Ge2Sn (P3m1), neutral antisite Ge on the Sn sublattice (site 3 of 4), Sn-rich limit, 36-atom supercell
functional: DFT (PBE)
energy of formation: -0.39 eV

B4Sb3P (P-43m)
functional: DFT (PBEsol)
crystal density: 5.659 g cm⁻³
mean nearest-neighbour (NN) spacing: 2.106 Å
cell length a: 5.052 Å
mean P–neighbor distance (4 nearest neighbors): 2.020 Å
mean Sb–neighbor distance (4 nearest neighbors): 2.249 Å

SiCO4 (Cc), (010) slab, 11.7 Å thick layer
functional: DFT (PBE)
ionization potential (IP): 8.38 eV

ScBC (P63/mmc), neutral C self-interstitial, periodic cell with 24 atoms
functional: DFT-LDA
near-Fermi-level density of states (DOS, window half-width ≈ 0.4 eV): 0.199 states/eV per atom

MgPb (C2/m), (100) surface, 16.4 Å film
functional: DFT-LDA
remark: doubtful
near-Fermi-level density of states (DOS, window half-width ≈ 0.2 eV): 0.413 states/eV per atom

SnO (Pmn21), neutral O self-interstitial, +2.4% biaxial strain in the (010) plane, 32-atom supercell
functional: HSE06 hybrid DFT
calculated maximum gap around the Fermi energy: 2.075 eV
calculated energy of the lowest unoccupied state relative to the highest occupied state: 2.075 eV
observed: undoped SnO (P4/nmm): band gap 0.7 eV

Ni3S2 (R32), (0001) slab, 9.3 Å thick layer
functional: DFT (PBE)
remark: doubtful: it includes the strain energy of another functional's geometry
surface energy σ: 1.21 J m⁻²

Ti3W3Al2C4 (P-3m1), Zr substituting for Ti (6-fold site), 16.7% Zr
functional: DFT (PBE)
cell length a: 3.094 Å
c: 18.67 Å
average bond length at the dopant site (6 nearest neighbors): 2.320 Å
relative change in volume per atom: 2.080 %

Sn4As3 (R-3m), (10-11) slab, 10.6 Å thick layer
functional: DFT (PBEsol)
E_vac − EF: 4.50 eV

PtPdSi2 (Pmn21), (010) slab, 16.6 Å thick layer
functional: r2SCAN+rVV10
near-Fermi-level density of states (DOS, window half-width ≈ 0.2 eV): 0.348 states/eV per atom

TaNbC (P3m1)
functional: r2SCAN meta-GGA
remark: doubtful
⟨vF⟩: 3.825 10⁵ m/s

HfS3 (P21/m), atomically thin sheet, 1L nanosheet
functional: PBE+D3(BJ)
electron effective mass: 0.42 m₀

3C-SiC
functional: PBEsol+D3
calculated lowest direct band-gap energy E_dir: 4.451 eV
observed: smallest direct gap 6.0 eV (3C, 298 K)

Bi4O4I3Br (Pm)
functional: DFT-LDA
remark: doubtful: it includes the strain energy of another functional's geometry
formation energy: -1.08 eV/atom

Ru4PdNi3Si4 (Pm)
functional: rev-vdW-DF2
near-Fermi-level density of states (DOS, window half-width ≈ 0.4 eV): 0.722 states/eV per atom

HfZr3O8 (P-4m2), neutral Hf vacancy, 48-atom cell, chemical potentials of the pure elements
functional: SevenNet-0 (machine-learned potential)
energy of formation: 15.95 eV